First-principles data

r²SCAN gives Tl2ZrTa2WO11 [P-1] a volume of 12.9 Å³/atom.
HSE06 predicts that Zn4In5RhV2O18 [No. 12] has a volume of 11.6 Å³/atom.
r²SCANh predicts that BaTiOF4 [No. 7] has a volume of 13.9 Å³/atom. In the lab, BaTiOF4 (Pbcm) shows a volume of 14.02 Å³/atom (diffraction).
r²SCAN gives FeRuP8 [No. 5] a volume of 15.3 Å³/atom.
r²SCAN+rVV10 gives Ga7GeAs3S4 [No. 160] a volume of 22.4 Å³/atom.
r²SCAN gives FrH (francium hydride) [No. 194] a volume of 41.5 Å³/atom.
r²SCAN+U predicts that TlTiVO5 [No. 19] has a volume of 13.4 Å³/atom.
r²SCAN gives MnCoP8 [No. 2] a volume of 14.6 Å³/atom.
r²SCAN predicts that BaCa2MgCd5AsP5 [No. 156] has a volume of 23.6 Å³/atom.
r²SCAN predicts that Zn5Ga12O2N14 [No. 44] has a volume of 13.1 Å³/atom.
r²SCAN gives Ta3MnFe8Al4 [No. 221] a volume of 12.3 Å³/atom.
r²SCAN gives Al4GeC4 [No. 186] a volume of 11.7 Å³/atom.